Simulation summary

PET-OMat-S (machine-learned potential) predicts that Ge5 Pb3 (Pm, No. 6) (remark: without LO-TO splitting) has a highest phonon wavenumber at q = 0 (without LO–TO splitting) of 234 cm-1.

GGA-PBE predicts that L12 PtNi3 (at 8 GPa) (remark: without LO-TO splitting) has a highest phonon wavenumber at q = 0 (without LO–TO splitting) of 269 cm-1.

PET-OMAD-S (machine-learned potential) predicts that Cl3 Cu1 Na2 (P-3m1, No. 164) (remark: without LO-TO splitting) has a highest phonon wavenumber at q = 0 (without LO–TO splitting) of 255 cm-1.

PET-OMAD-S (machine-learned potential) predicts that Mg1 S2 Se2 Zn3 (P3m1, No. 156) (remark: without LO-TO splitting) has a highest phonon wavenumber at q = 0 (without LO–TO splitting) of 370 cm-1.

r²SCAN predicts that a two-dimensional crystal of Bi2 Ge1 Te4 (ε_biax = +3% in plane) (remark: without LO-TO splitting) has a highest phonon wavenumber at q = 0 (without LO–TO splitting) of 143 cm-1.

MACE-MPA-0 (machine-learned potential) gives cubic perovskite YAlO3 (remark: without LO-TO splitting) a highest phonon wavenumber at q = 0 (without LO–TO splitting) of 745 cm-1.

MACE-MPA-0 (machine-learned potential) gives Al4 Bi1 P2 Sb1 (Pmm2, No. 25) (under uniaxial strain of -1.2% in the [010] direction) (remark: without LO-TO splitting) a highest phonon wavenumber at q = 0 (without LO–TO splitting) of 370 cm-1.

LDA predicts that rutile HfO2 (remark: without LO-TO splitting) has a highest phonon wavenumber at q = 0 (without LO–TO splitting) of 818 cm-1. When HfO2 (P21/c) is measured, the highest zone-centre phonon is 773 cm⁻¹ (Raman scattering).

GGA-PBE predicts that Ba2 O6 Sn1 Ti1 (Pmm2, No. 25) (-1% biaxial strain parallel to (001)) (remark: without LO-TO splitting) has a highest phonon wavenumber at q = 0 (without LO–TO splitting) of 690 cm-1.

GGA-PBE gives L12 LaSn3 (remark: without LO-TO splitting) a highest phonon wavenumber at q = 0 (without LO–TO splitting) of 137 cm-1.

SevenNet-l3i5 (machine-learned potential) gives O4 Sc1 Ta1 (Cmc2_1, No. 36) (remark: without LO-TO splitting) a highest phonon wavenumber at q = 0 (without LO–TO splitting) of 957 cm-1.

GGA-PBE predicts that rock-salt LaAs (Fm-3m) (+4.5% biaxial strain in the (001) plane) (remark: without LO-TO splitting) has a highest phonon wavenumber at q = 0 (without LO–TO splitting) of 144 cm-1.

MACE-MPA-0 (machine-learned potential) predicts that Ge2HfZrO6 (P4/mmm) (remark: without LO-TO splitting) has a highest phonon wavenumber at q = 0 (without LO–TO splitting) of 796 cm-1.

SevenNet-0 (machine-learned potential) predicts that GaFe3O6 (R3) (remark: without LO-TO splitting) has a highest phonon wavenumber at q = 0 (without LO–TO splitting) of 586 cm-1.

r²SCAN gives Al3 Mo1 (I4/mmm, No. 139) (remark: without LO-TO splitting) a highest phonon wavenumber at q = 0 (without LO–TO splitting) of 388 cm-1.

PET-OMat-S (machine-learned potential) gives La2 O6 Ru1 Ti1 (P4/mmm, No. 123) (remark: without LO-TO splitting) a highest phonon wavenumber at q = 0 (without LO–TO splitting) of 754 cm-1.

SevenNet-l3i5 (machine-learned potential) gives Ca2 Hf1 O6 Ru1 (C2/m, No. 12) (remark: without LO-TO splitting) a highest phonon wavenumber at q = 0 (without LO–TO splitting) of 769 cm-1.

GFN1-xTB (tight binding) gives wurtzite InN (P63mc) (-1.5% biaxial strain in the (0001) plane) (remark: without LO-TO splitting) a highest phonon wavenumber at q = 0 (without LO–TO splitting) of 440 cm-1. Experiment gives InN (F-43m) a highest zone-centre phonon of 457 cm⁻¹ (film, Raman scattering).

SevenNet-0 (machine-learned potential) gives Ag1 Cu2 Sn1 (F-43m, No. 216) (remark: without LO-TO splitting) a highest phonon wavenumber at q = 0 (without LO–TO splitting) of 153 cm-1.

GGA-PBEsol predicts that defect chalcopyrite CdIn2Te4 (I-4, No. 82) (+1.6% [001] uniaxial strain, lateral dimensions fixed) (remark: without LO-TO splitting) has a highest phonon wavenumber at q = 0 (without LO–TO splitting) of 171 cm-1. In the lab, unstrained CdIn2Te4 (I-42m) shows a highest zone-centre phonon of 169 cm⁻¹ (infrared reflectivity).

PET-OMat-S (machine-learned potential) gives Ge1 Mg1 N2 (P-6m2, No. 187) (remark: without LO-TO splitting) a highest phonon wavenumber at q = 0 (without LO–TO splitting) of 621 cm-1.

GGA-PBEsol predicts that Ge1 Si2 (Imm2, No. 44) (+1.6% biaxial (001) strain at constant perpendicular cell length) (remark: without LO-TO splitting) has a highest phonon wavenumber at q = 0 (without LO–TO splitting) of 461 cm-1.

PW91 gives NaCl-type GaAs (in the AlAs lattice) (remark: without LO-TO splitting) a highest phonon wavenumber at q = 0 (without LO–TO splitting) of 135 cm-1. Measurements on unstrained GaAs (F-43m) find a highest zone-centre phonon of 268.2 cm⁻¹ (far-infrared ellipsometry).

GGA-PBEsol gives wurtzite LiBr (P63mc) (-4.5% uniaxial strain along [1-100], other dimensions held) (remark: without LO-TO splitting) a highest phonon wavenumber at q = 0 (without LO–TO splitting) of 359 cm-1. As measured, LiBr (Fm-3m) has a highest zone-centre phonon of 170 cm⁻¹ (film, far-infrared transmission).

GGA-PBEsol predicts that a two-dimensional crystal of Bi1 Sb1 Se3 (ε_biax = -2% in plane) (remark: without LO-TO splitting) has a highest phonon wavenumber at q = 0 (without LO–TO splitting) of 211 cm-1.

PET-OMat-S (machine-learned potential) predicts that As3 Ga1 In2 (Imm2, No. 44) (shear strain of +6.75% between the [001] and [100] directions) (remark: without LO-TO splitting) has a highest phonon wavenumber at q = 0 (without LO–TO splitting) of 235 cm-1.

r2SCAN+D4 predicts that 2H-AlN (remark: without LO-TO splitting) has a highest phonon wavenumber at q = 0 (without LO–TO splitting) of 746 cm-1. Experiment gives AlN (F-43m) a highest zone-centre phonon of 646 cm⁻¹ (film, infrared spectroscopic ellipsometry).

PET-MAD-S 1.6 (machine-learned potential) gives Sc4 Se1 Te2 (R-3m, No. 166) (remark: without LO-TO splitting) a highest phonon wavenumber at q = 0 (without LO–TO splitting) of 238 cm-1.

rVV10 gives B2 N1 P1 (P-6m2, No. 187) (remark: without LO-TO splitting) a highest phonon wavenumber at q = 0 (without LO–TO splitting) of 1326 cm-1.

PET-OMat-S (machine-learned potential) predicts that ordered TiGa0.5Al0.5 (Cmmm, No. 65) (under uniaxial strain of +1.5% in the [010] direction) (remark: without LO-TO splitting) has a highest phonon wavenumber at q = 0 (without LO–TO splitting) of 316 cm-1.

SevenNet-l3i5 (machine-learned potential) gives Hg3 S1 Te2 (P-3m1, No. 164) (remark: without LO-TO splitting) a highest phonon wavenumber at q = 0 (without LO–TO splitting) of 152 cm-1.

PET-OMat-S (machine-learned potential) predicts that Co4 Hf1 Si4 Zr1 (Cmmm, No. 65) (remark: without LO-TO splitting) has a highest phonon wavenumber at q = 0 (without LO–TO splitting) of 500 cm-1.